Calculated properties

We ran HSE06+D3 on WMoSe₂S₂ [Cmc2₁, no. 36] and found that its calculated smallest valence-to-conduction band separation at the same k-point is 1.90 eV, its calculated energy gap including spin-orbit interaction is 1.61 eV, its calculated density is 7.13 g/cc and its energy above the convex hull of competing phases is 56 meV/atom. As measured, WMoSe2S2 (alloy, P63/mmc) has an optical gap of 1.74 eV (nanostructure, UV-Vis absorbance). When Be₄Se₃S [P6₃mc, no. 186] is calculated with HSE, the calculated smallest valence-to-conduction band separation at the same k-point is 4.30 eV, the calculated energy gap including spin-orbit interaction is 4.04 eV, the calculated density is 3.87 g/cc and the energy above the convex hull of competing phases is 15 meV/atom. We ran HSE on LaLuO₃ (lanthanum lutetium oxide) [R-3, no. 148] and found that its calculated smallest valence-to-conduction band separation at the same k-point is 4.41 eV, its calculated energy gap including spin-orbit interaction is 4.39 eV, its calculated density is 7.47 g/cc and its energy above the convex hull of competing phases is 53 meV/atom. In the lab, LaLuO3 (Pnma) shows an optical gap of 5.6 eV (at an unstated temperature, on a single crystal). In the lab, LaLuO3 (perovskite, Pnma) shows an optical gap of 5.6 eV. We ran HSE on LiYSnWO6 [P21] and found that its calculated smallest valence-to-conduction band separation at the same k-point is 2.71 eV. When KNaMgSnSe₄ [C2/c, no. 15] is calculated with HSE, the calculated smallest valence-to-conduction band separation at the same k-point is 1.88 eV. We ran r2SCAN+rVV10 on Cu₃Ga₅As₂Te₆ [I-43m, no. 217] and found that its calculated smallest valence-to-conduction band separation at the same k-point is 0.22 eV. We ran r2SCAN+D4 on Li4Ge(C6H4O2N)(C6H4O3N)3·4H2O [P1] and found that its calculated smallest valence-to-conduction band separation at the same k-point is 1.21 eV. When Rb2(NO2)Br [Pbca] is calculated with HSE06+D3, the calculated smallest valence-to-conduction band separation at the same k-point is 4.63 eV, the calculated energy gap including spin-orbit interaction is 4.60 eV, the calculated density is 3.09 g/cc and the energy above the convex hull of competing phases is 17 meV/atom. We ran HSE on CdZnBe₂Te₄ [I-4, no. 82] and found that its calculated smallest valence-to-conduction band separation at the same k-point is 2.86 eV. We ran r2SCAN+rVV10 on HgZn3Te4 [Pmn21] and found that its calculated smallest valence-to-conduction band separation at the same k-point is 1.18 eV. We ran r²SCAN on Ni₃Al₉O₁₆ [P1, no. 1] and found that its calculated smallest valence-to-conduction band separation at the same k-point is 1.56 eV. When ZnGeTeO₆ [P312, no. 149] is calculated with HSE, the calculated smallest valence-to-conduction band separation at the same k-point is 4.12 eV. We ran HSE06+D3 on KBeAs [P4/nmm, no. 129] and found that its calculated smallest valence-to-conduction band separation at the same k-point is 1.71 eV, its calculated energy gap including spin-orbit interaction is 1.54 eV, its calculated density is 3.50 g/cc and its energy above the convex hull of competing phases is 24 meV/atom. We ran GGA-PBEsol on normal spinel dimagnesium titanate [Fd-3m, no. 227] and found that its calculated smallest valence-to-conduction band separation at the same k-point is 4.55 eV. When LaYO₂(CN₂) [P2₁/c, no. 14] is calculated with HSE, the calculated smallest valence-to-conduction band separation at the same k-point is 4.59 eV. When orthorhombic chromium(III) vanadate is calculated with r2SCAN+U, the calculated smallest valence-to-conduction band separation at the same k-point is 2.68 eV. We ran HSEsol on HgInGaSnP₄ [I-4, no. 82] and found that its calculated smallest valence-to-conduction band separation at the same k-point is 1.23 eV, its calculated density is 5.56 g/cc and its energy above the convex hull of competing phases is 9 meV/atom. When Cu₂MgGeO₄ [C2/m, no. 12] is calculated with HSE, the calculated smallest valence-to-conduction band separation at the same k-point is 2.46 eV and the calculated energy gap including spin-orbit interaction is 2.17 eV. We ran HSE on NaLaTe₂ [R-3m, no. 166] and found that its calculated smallest valence-to-conduction band separation at the same k-point is 2.81 eV and its calculated energy gap including spin-orbit interaction is 1.76 eV. We ran HSE on AgSCN [C2/c] and found that its calculated smallest valence-to-conduction band separation at the same k-point is 3.74 eV and its calculated energy gap including spin-orbit interaction is 3.45 eV. In experiments on AgSCN (C2/c), the band gap is 3.4 eV (powder, nanostructure, diffuse reflectance). When GaPaSe₄ [C2/m, no. 12] is calculated with r²SCAN, the calculated smallest valence-to-conduction band separation at the same k-point is 1.51 eV. We ran HSE on La2ThTiO7 [Cmcm] and found that its calculated smallest valence-to-conduction band separation at the same k-point is 4.59 eV, its calculated density is 7.27 g/cc and its energy above the convex hull of competing phases is 100 meV/atom. When Sr₃Cd₂As₂Se₂ [R-3m, no. 166] is calculated with HSE, the calculated smallest valence-to-conduction band separation at the same k-point is 1.61 eV. We ran HSE on Li₈ZnBe₇O₁₂ [P1, no. 1] and found that its calculated smallest valence-to-conduction band separation at the same k-point is 6.62 eV. When CsCuZnTe₂ [I-4m2, no. 119] is calculated with HSE, the calculated smallest valence-to-conduction band separation at the same k-point is 1.76 eV and the calculated energy gap including spin-orbit interaction is 1.52 eV. When GaAl₃O₆ [Pna2₁, no. 33] is calculated with HSE, the calculated smallest valence-to-conduction band separation at the same k-point is 5.90 eV. In the lab, GaAl3O6 (alloy, R-3c) shows a band gap of 7.88 eV (film, XPS energy-loss onset). When CsGaOF2 [Pbcm] is calculated with HSE, the calculated smallest valence-to-conduction band separation at the same k-point is 5.57 eV and the calculated energy gap including spin-orbit interaction is 5.57 eV. We ran HSE on CsLa3Hf4Sb2Te2O24 [P-3] and found that its calculated smallest valence-to-conduction band separation at the same k-point is 4.95 eV. We ran r2SCANh on ZnAlPS [R3m] and found that its calculated smallest valence-to-conduction band separation at the same k-point is 3.19 eV, its calculated density is 3.22 g/cc and its energy above the convex hull of competing phases is -7 meV/atom. When Ca₃(PO₄)₂ (tricalcium orthophosphate) [R-3, no. 148] is calculated with HSE, the calculated smallest valence-to-conduction band separation at the same k-point is 7.59 eV. When NaSr5GeSe5 [P-42m] is calculated with HSE, the calculated smallest valence-to-conduction band separation at the same k-point is 0.72 eV. We ran HSE on cerium brannerite (CeTi₂O₆) and found that its calculated smallest valence-to-conduction band separation at the same k-point is 3.90 eV. In the lab, it shows a band gap of 2.7 eV.